First-principles data

With HSE06@PBE, we obtain for a freestanding sheet of trigonal Ga2SeTe [P3m1, trigonal] (1-layer-thick film) a theoretical band gap of 1.9 eV. Experimentally, GaTe0.5Se0.5 (alloy, monoclinic, C2/m) has a band gap of 1.8 eV (nanostructure, photoluminescence).
With GGA-PBEsol, we obtain for the (11-20) surface of TaAs [P-6m2] (11.8 Å film) a theoretical band gap of 0.0 eV.
Calculations on orthorhombic NiPdSi2 [Pmc2_1, orthorhombic] with GGA-PBEsol yield a theoretical band gap of 0.0 eV.
Calculations on hcp Zn with revPBE+D3(BJ) yield a theoretical band gap of 0.0 eV. As measured, Zn (P63/mmc) has a band gap of 0 eV (a metal, no gap).
With GGA-PBE, we obtain for a (11-20)-oriented surface of trigonal AlAsIn2P2 [P3m1, trigonal] (film 6.2 angstroms in thickness) a theoretical band gap of 0.7 eV.
With GGA-PBE, we obtain for cubic AlN4Sc3 [Pm-3m, cubic] a theoretical band gap of 0.4 eV.
With r²SCAN, we obtain for the (010) surface of AgTlTe [Pnma] (9.9 Å film) (remark: doubtful: the cells may differ in a second way, such as a distortion that only some of them made, so their differences needn't come from the stated change) a theoretical band gap of 1.5 eV.
With GGA-PBEsol, we obtain for a (001)-oriented surface of stishovite (O2Si) (film 4.0 angstroms in thickness) a theoretical band gap of 2.0 eV. In the lab, bulk O2Si (P42/mnm) shows an optical gap of 8.75 eV (single crystal, 290 K, optical absorption threshold).
With GGA-PBE, we obtain for the (001) surface of RbLiF2 [C2/c] (3.9 Å film) a theoretical band gap of 5.0 eV.
Calculations on InGaSc2O6 [R3] with GGA-PBE yield a theoretical band gap of 3.0 eV.
Calculations on a (001)-oriented surface of monoclinic Ge2Si3 [C2/m, monoclinic] (film thickness: 5.3 Å, termination: H) with PBE0@PBE yield a theoretical band gap of 3.6 eV.
Calculations on the (11-20) surface of HfSiC2 [P3m1] (5.0 Å film) with HSE06@PBE yield a theoretical band gap of 1.2 eV.
Calculations on Li2MnO2 [P-3m1] with PW91 yield a theoretical band gap of 1.3 eV.
With GGA-PBEsol, we obtain for hexagonal CN2Zr3 [P6_322, hexagonal] a theoretical band gap of 0.0 eV.
With GGA-PBE, we obtain for a (100)-oriented surface of orthorhombic Mo2W5 [Fmmm, orthorhombic] (film 4.8 angstroms in thickness) a theoretical band gap of 0.0 eV.
With PBE0@PBE, we obtain for a (110)-oriented surface of cubic TeZn [F-43m, cubic] (film 13.1 angstroms in thickness) a theoretical band gap of 3.1 eV. In experiments on bulk TeZn (F-43m), the band gap is 2.26 eV (bulk).
With HSE06@PBE, we obtain for monoclinic Al5As2GaPSb3 [Pm, monoclinic] a theoretical band gap of 1.1 eV.
Calculations on a (110)-oriented surface of L10 FeNi [P4/mmm, tetragonal] (film 10.7 angstroms in thickness) with LDA yield a theoretical band gap of 0.0 eV.
With HSE06@PBE, we obtain for InAlPAs [Pmn21] a theoretical band gap of 2.0 eV.
With PBEsol+D3(BJ), we obtain for tetragonal CGe2O2 [I-4m2, tetragonal] a theoretical band gap of 1.5 eV.
Calculations on a sheet of In2SeS [R3m] (4 layers) with HSE06@PBE yield a theoretical band gap of 1.3 eV.
Calculations on 6H-SZn [P6_3mc, hexagonal] with HSE06@PBE yield a theoretical band gap of 3.2 eV. Measurements on it find a band gap of 3.84 eV (6H).
With PBE+D4, we obtain for trigonal AgAu3In [P3m1, trigonal] a theoretical band gap of 0.0 eV.
Calculations on the (11-20) surface of AgInGe2O6 [R-3] (10.4 Å film) with PBE+D3(BJ) yield a theoretical band gap of 1.3 eV.
Calculations on the (100) surface of SnCd2F6 [I4/mmm] (5.9 Å film) with HSE06@PBE yield a theoretical band gap of 2.9 eV.
With GGA-PBEsol, we obtain for LaTeF [P4/nmm] a theoretical band gap of 0.4 eV.
With revPBE, we obtain for the (100) surface of FeSnAs [Pmn21] (7.5 Å film) (remark: doubtful) a theoretical band gap of 0.0 eV.
Calculations on the (110) surface of Sc2AlN3 [I4/mmm] (4.4 Å film) with r2SCANh yield a theoretical band gap of 2.2 eV.
Calculations on a freestanding sheet of monoclinic SSeSn [P2_1/m, monoclinic] (1-layer-thick film) with HSE06@PBE yield a theoretical band gap of 1.7 eV. In the lab, SSeSn (alloy, P-3m1) shows a band gap of 1.59 eV (nanostructure, diffuse reflectance).
Calculations on a (001)-oriented surface of monoclinic C3Si2 [C2/m, monoclinic] (film 8.4 angstroms in thickness) with LDA yield a theoretical band gap of 0.0 eV.
Calculations on a (100)-oriented surface of orthorhombic GeO4Si [Pmn2_1, orthorhombic] (film 8.4 angstroms in thickness) with HSE06@PBE yield a theoretical band gap of 3.0 eV.
Calculations on a (111)-oriented surface of fluorite CdF2 [Fm-3m, cubic] (film 19.0 angstroms in thickness) with HSE06@PBE yield a theoretical band gap of 5.0 eV. When bulk CdF2 (cubic fluorite, Fm-3m) is measured, the band gap is 8.0 eV.